Calculated properties

When CoGe (space group P213, #198) (same cell size and shape as CoSi) is calculated with PET-OMat-S (machine-learned potential) (remark: without LO-TO splitting), the top zone-centre optical mode is 354 cm⁻¹.
We ran PBE on ordered PdSi0.5Ge0.5 (space group Pmc21, #26) and found that its mean atomic volume is 15.8 Å³ per atom.
We ran MACE-MPA-0 (machine-learned potential) on SnWO5 (space group Pmc21) (-0.8% biaxial strain in the (100) plane) (remark: doubtful: it relaxed to a cell whose proportions differ from the given one's by over 8%) and found that its mean atomic volume is 19.5 Å³ per atom.
We ran LAK on CoPdPt2Ge2Si2 (space group I4mm) and found that its density of states N(E) averaged over approximately EF ± 0.2 eV is 0.185 states/eV per atom.
When ordered Hf0.25Zr0.75S2 (space group P-4m2, #115) is calculated with SevenNet-l3i5+D3(BJ) (machine-learned potential), the heat of formation is -1.48 eV/atom.
We ran PBEsol+D3(BJ) on MgZnO2 (space group P3m1) (-0.75% biaxial strain in the (0001) plane) and found that its mean atomic volume is 11.6 Å³ per atom.
When Na6SbBi (space group P-6m2, #187) (+1% [0001] uniaxial strain) is calculated with PBEsol, the average transverse strain is -0.071 %.
We ran PBE+D3(BJ) on ordered W0.25Mo0.75S2 (space group Imm2, #44) (-1.5% biaxial strain parallel to (010)) and found that its cell length a is 3.103 Å, its b-axis length is 24.29 Å, its c is 5.374 Å, its crystal density is 5.971 g cm⁻³, its average distance from each atom to its closest neighbor is 2.391 Å and its minimum first-shell distance around W is 2.391 Å.
When Fe2CoNiB4 (space group Pm, #6) (-0.5% biaxial strain parallel to (100)) is calculated with MACE-MPA-0 (machine-learned potential), the E_strain is 0.527 meV/atom and the average in-plane normal stress (+ tensile, − compressive) is -2.206 GPa.
We ran vdW-DF on AlVO4 (space group I41/a, #88) and found that its harmonic mean of the directional hole effective masses is 1.606 m0.
We ran rev-vdW-DF2 on GeBi2In2Te7 (space group P-3m1, #164) and found that its mean atomic volume is 32.0 Å³ per atom.
We ran PBEsol on LiAgFeTe2 (space group C2/m, #12) (remark: not the ground state) and found that its cell length a is 7.674 Å, its b-axis length is 7.500 Å, its c is 5.337 Å, its crystal density is 5.629 g cm⁻³, its average distance from each atom to its closest neighbor is 2.677 Å and its β (conventional cell) is 125.1 degrees.
When Ti3MoCN3 (space group Amm2, #38) (-2% biaxial strain parallel to (001)) is calculated with GFN1-xTB (tight binding), the mean atomic volume is 9.2 Å³ per atom.
We ran GFN1-xTB (tight binding) on ε-CoSi (+3.6% biaxial strain parallel to (001)) (remark: without LO-TO splitting) and found that its top zone-centre optical mode is 400 cm⁻¹. As measured, unstrained CoSi (P213) has a highest zone-centre phonon of 420 cm⁻¹ (single crystal, infrared reflectivity).
We ran r2SCAN on GePN3 (space group Amm2) (on the lattice of SnPN3) (remark: doubtful) and found that its mean electronic dielectric constant ε∞ is 5.288 and its directionally averaged long-wavelength refractive index is 2.300.
We ran RPBE on 2H-AlN and found that its calculated lowest direct band-gap energy E_dir is 4.035 eV. Experiment gives AlN (P63mc) a band gap of 6.02 eV (298 K, direct).
We ran MACE-MPA-0 (machine-learned potential) on ordered Sn0.5Si0.5Se2 (space group P2, #3) (remark: without LO-TO splitting) and found that its top zone-centre optical mode is 359 cm⁻¹.
We ran PET-OMAD-S (machine-learned potential) on Ta5NbC6 (space group C2/m, #12) (+1.6% [100] uniaxial strain) and found that its E_strain is 2.588 meV/atom and its uniaxial tensile stress (negative in compression) is 4.785 GPa.
We ran PBE+U on NaMn2BiO4 (space group P4/nmm, #129) and found that its net magnetic moment μ is 0.00 μB/atom.
When BaCaSn2O6 (space group P4/mmm) (-1.6% biaxial strain in the (001) plane) is calculated with LDA, the mean atomic volume is 12.9 Å³ per atom.
When CoFe2O4 (space group Fd-3m, #227) (+1% biaxial strain parallel to (001)) is calculated with PBE, the net magnetic moment μ is 0.71 μB/atom. Measurements on unstrained CoFe2O4 (spinel, Fd-3m) find a saturation moment per atom of 0.529 μB (0 K).
When beta-NaHSO4 is calculated with PBE, the mean atomic volume is 12.5 Å³ per atom.
When TiSi3C4 (space group P3m1, #156) (+0.8% biaxial strain parallel to (0001)) is calculated with PET-MAD-S 1.6+D3(BJ) (machine-learned potential), the E_strain is 2.197 meV/atom and the average in-plane normal stress (+ tensile, − compressive) is 3.986 GPa.
We ran GLLB-SC on ZnCdSSe (space group Pm) (+2% uniaxial strain along [010]) and found that its harmonic mean of the directional hole effective masses is 0.331 m0.